PET-MAD-S 1.6+D3(BJ) (machine-learned potential) predicts that BeS₂Zn (Cm) has a Debye temperature from elastic wave velocities of 487.9 K.
MS-PBEl gives B₂CaRu₃ (P6/mmm) (same cell size and shape as CaCo₃B₂) a DOS near E_F (about ±0.2 eV) of 0.736 states/eV per atom.
In experiments on AlAs (zinc blende, F-43m), the band gap is 2.2 eV (300 K). BEEF-vdW predicts that NiAs-type AlAs has a theoretical electronic band gap of 0.00 eV.
PBEsol predicts that rutile WO2 (P42/mnm) has a DOS near E_F (about ±0.4 eV) of 0.312 states/eV per atom, a G_VRH of 156.6 GPa, an E_Hill of 402.8 GPa, a single-crystal elastic constant C11 of 455.8 GPa, a single-crystal elastic constant C12 of 347.4 GPa and a single-crystal elastic constant C13 of 171.1 GPa.
LDA predicts that NaCO3 (R-3c) has a DOS near E_F (about ±0.2 eV) of 0.787 states/eV per atom.
rVV10 gives CrF₆InSn (P3) a softest optical mode frequency at q = 0 (negative if unstable) of 54.72 1/cm.
Experimentally, CaCl2 (hydrophilite, Pnnm) has a density of 2.152 g/cm³ (given as specific gravity). r²SCAN+D3(BJ) predicts that CaCl₂ (R3̄m) has a length of lattice vector a of 4.091 angstrom, a cell parameter along the c axis of 34.14 angstrom, a ρ_calc of 2.234 g/cm^3, a mean nearest-neighbor separation of 2.741 angstrom and an average distance from Cl to its 3 nearest neighbors of 2.741 angstrom.
HSE06 predicts that RhRuSnZn (F4̄3m) has a DOS near E_F (about ±0.2 eV) of 0.225 states/eV per atom and an average v_F of 10.03 10⁵ m/s.
LDA predicts that Al₃CuGaInO₈ (R3m) (-1.5% equibiaxial strain in (0001), other strain components zero) (remark: doubtful: the gap is so narrow that the bands may be crossed or inverted) has a theoretical direct gap E_g,dir of 0.095 eV.
optB86b-vdW predicts that InSi (Cmcm) has a DOS near E_F (about ±0.4 eV) of 0.437 states/eV per atom.
Experimentally, unstrained FeNbSb (F-43m) has a band gap of 0.41 eV (room-temperature FTIR reflectance). GW (G0W0@HSE06) predicts that FeNbSb (F4̄3m) (-3% equibiaxial strain in (001), other strain components zero) has a theoretical electronic band gap of 0.28 eV.
PBEsol predicts that Br₂CaI₂Sr (P1̄) has a hole effective mass (harmonic mean over directions) of 1.207 m_e, a G_VRH of 9.54 GPa, an E_Hill of 25.33 GPa, a Poisson's ratio (Hill) of 0.327 and a v_L (polycrystal) of 2.930 km s⁻¹.